Computed values

DFT-PBEsol predicts that intermetallic Fe₂Pt₃Co₃ in P4mm, tetragonal has a lattice constant a of 3.736 Å, a lattice constant c of 7.183 Å, a density of 14.47 g/cm³, a mean distance to the nearest neighbour of 2.514 Å, a shortest distance from Pt to its first shell of neighbours of 2.547 Å and a longest distance from Pt to its first shell of neighbours of 2.784 Å.

DFT-PBEsol gives InGaNSb in R3m, rhombohedral (+1.6% equibiaxial strain in (0001)) a lattice constant a of 3.940 Å, a lattice constant c of 19.56 Å, a density of 6.070 g/cm³, a mean distance to the nearest neighbour of 2.192 Å, a shortest distance from Sb to its first shell of neighbours of 2.575 Å and a longest distance from Sb to its first shell of neighbours of 2.853 Å.

HSE06@PBE predicts that Si clathrate VIII (+1.2% [001] uniaxial strain) has a computed smallest direct gap of 1.939 eV. As measured, unstrained Si (phase not stated) has a smallest direct gap of 3.4 eV (4.2 K, at Γ point).

PET-OMat-S (machine-learned potential) gives Fe7Sn4 in P-6m2 a lowest optical phonon at the zone centre (negative if imaginary) of -91.41 cm⁻¹.

DFT (LDA) predicts that gold oxide (AuO₂) in Fmmm, orthorhombic (-3% equibiaxial strain in (001)) has a density of states within about 0.2 eV of the Fermi level of 0.885 states/eV per atom, a mean Fermi velocity of 2.268 10⁵ m/s, an energy relative to the unstrained cell of 17.27 meV/atom and a mean in-plane stress, positive in tension of -6.767 GPa.

DFT-PBE gives intermetallic Ni₃Al in P-3m1, trigonal a largest spin moment on one atom of 0.380 μB. When Ni3Al (cubic Cu3Au type (L1_2), Pm-3m) is measured, the ordered moment is 0.075 μB (for Ni, magnetisation).

DFT-PBE gives MgTeO in R3, rhombohedral a computed band gap of 0.38 eV.

GW (G0W0@PBE) gives 1T-SnSSe (+1.2% equibiaxial strain in (0001)) a computed band gap of 1.28 eV. Experimentally, SnSSe (alloy, P-3m1) has a band gap of 1.59 eV (nanostructure, diffuse reflectance).

mBJ predicts that Hg₂Zn₃S₄Se in Imm2, orthorhombic (under +3% shear between [100] and [010]) has a hole mass (harmonic mean over directions) of 0.519 m_e.

DFT-PBEsol gives scandium indium aluminum oxide (Sc₂InAlO₆) in R3, rhombohedral (+2% equibiaxial strain in (0001)) a volume of 11.2 Å³/atom.

DFT-PBEsol predicts that a two-dimensional (2D) nanosheet of tungsten molybdenum sulfide (WMoS₄) (in-plane uniaxial ε = +3%, ⊥ shortest lattice translation, other dimensions kept constant) has an electron affinity of 4.23 eV.

MACE-MPA-0 (machine-learned potential) predicts that Si₃C in R3m, rhombohedral has a volume of 14.7 Å³/atom.

DFT-r2SCAN predicts that intermetallic AgCuAl₄ in Cmmm, orthorhombic has a density of states within about 0.2 eV of the Fermi level of 0.269 states/eV per atom.

CHGNet 0.3.0 (machine-learned potential) gives Ga2BAs3 in P3m1 a volume of 19.9 Å³/atom.

SevenNet-l3i5+D3(BJ) (machine-learned potential) gives magnesium cadmium zinc oxide (MgCdZn₃O₅) in R3m, rhombohedral (+3% equibiaxial strain in (10-10)) a volume of 13.2 Å³/atom.

DFT-r2SCAN gives CsLuS2O8 in C2/m (+0.5% biaxial strain in the (100) plane) (remark: doubtful) a hole mass (harmonic mean over directions) of 3.663 m_e.